Calculated properties

1. YSc2InN4 (yttrium scandium indium nitride) in R-3m, -3.6% uniaxial strain along [0001]: PET-MAD-S 1.6+D3(BJ) (machine-learned potential) E_strained − E_unstrained 16.88 meV/atom, σ_uniaxial (tensile > 0) -12.09 GPa
2. B2 MoW in Pm-3m: PET-MAD-S 1.6 (machine-learned potential) softest optical mode frequency at q = 0 (negative if unstable) 175.4 cm-1
3. CdHgSSe in R3m, +0.8% uniaxial strain along [0001]: PET-OMAD-S (machine-learned potential) (remark: without LO-TO splitting) top zone-centre optical mode 254 cm-1
4. zinc-blende gallium monoarsenide: GW (G0W0 from PBE) calculated band gap 1.6 eV [expt.: band gap 1.42 eV (sphalerite, 298 K)]
5. intermetallic LaAl6 in P4/nbm: MACE-MPA-0 (machine-learned potential) Voigt–Reuss–Hill shear modulus 23.64 GPa, Hill-averaged Young's modulus 64.24 GPa, c11 123.5 GPa, c12 35.18 GPa, c13 53.79 GPa, c33 163.0 GPa
6. InGaSe2, sheet, +4.8% biaxial strain in its plane: DFT-PBEsol E_strained − E_unstrained 31.88 meV/atom, mean in-plane stress (σ_xx + σ_yy)/2 (negative in compression) 3.036 N/m
7. Ag2Se4SiZn in I-4: PBE0@PBE calculated band gap 2.4 eV
8. Bi2Se3 (bismuth triselenide) in Pnma, +1% biaxial strain in the (100) plane: CHGNet 0.3.0+D3(BJ) (machine-learned potential) volume per atom 26 A^3/atom [expt.: unstrained Bi2Se3 (Pnma): volume 28.11 Å³/atom (diffraction)]
9. Cr4VN5 (chromium vanadium nitride) in R-3m: PET-OMat-S (machine-learned potential) volume per atom 9 A^3/atom
10. Ga4S2SeTe in P3m1, +0.8% biaxial strain in the (0001) plane: PBE+D3(BJ) volume per atom 25 A^3/atom
11. Zr2HfN3 in Immm: PET-OMat-S (machine-learned potential) softest optical mode frequency at q = 0 (negative if unstable) 123.7 cm-1
12. TaAs (tantalum monoarsenide) in P63/mmc: DFT-PBEsol (remark: doubtful) ⟨v_F⟩ 3.895 10⁵ m/s
13. K2ClBr in R-3m, +1% biaxial strain in the (0001) plane: AM05 electron band mass 0.42 m_0
14. cubic perovskite lanthanum aluminum oxide, at 12 GPa: DFT-HSE06 calculated band gap 5.1 eV [expt.: LaAlO3 (perovskite, R-3c) at ambient pressure: band gap 5.6 eV]
15. ZrTa3WC5 in Cm: MACE-MPA-0 (machine-learned potential) bulk modulus K 367 GPa
16. Co3Ge2SiTi3 in P-6: SevenNet-0 (machine-learned potential) Voigt–Reuss–Hill shear modulus 49.05 GPa, Hill-averaged Young's modulus 134.2 GPa, c11 215.3 GPa, c12 130.2 GPa, c13 152.2 GPa, c33 241.7 GPa
17. AlB3N4 in Pmm2, at 4.5 GPa: PBE+D3(BJ) lattice parameter along the a axis 2.628 Å, b-axis length 5.855 Å, unit-cell edge length c 4.690 Å, theoretical density 2.656 g/cc, average nearest-neighbor distance 1.494 Å, smallest first-neighbour distance of boron 1.362 Å
18. Hf3Zr4N7 (hafnium zirconium nitride) in C2/m: DFT (LDA) volume per atom 11 A^3/atom
19. BiCl2CuS in Cmcm: r²SCAN+D3(BJ) lattice parameter along the a axis 4.011 Å, b-axis length 12.55 Å, unit-cell edge length c 8.473 Å, theoretical density 5.847 g/cc, average nearest-neighbor distance 2.543 Å [expt.: a = 3.978, b = 12.763, c = 8.604 Å (orthorhombic Cmcm, precession-assisted 3D electron diffraction, on the paper's own axes)]
20. CuAu-ordered AsGa2P, -1% biaxial strain in the (001) plane: DFT-PBE volume per atom 22 A^3/atom
21. BaSrSi4 (barium strontium silicide) in I-4m2, -1.5% biaxial strain in the (001) plane: PET-OMAD-S (machine-learned potential) volume per atom 23 A^3/atom
22. CoRuSi2 (cobalt ruthenium silicide) in P4mm: DFT-PBEsol volume per atom 12 A^3/atom
23. ScSr2VO6 (scandium strontium vanadium oxide) in P4/mmm: WC electronic DOS in a window of about ±0.2 eV centered on the Fermi energy 0.109 states/eV per atom
24. RbCr2F7 (rubidium chromium fluoride) in P2/m: PBE+U magnetization M 0.0 μB/atom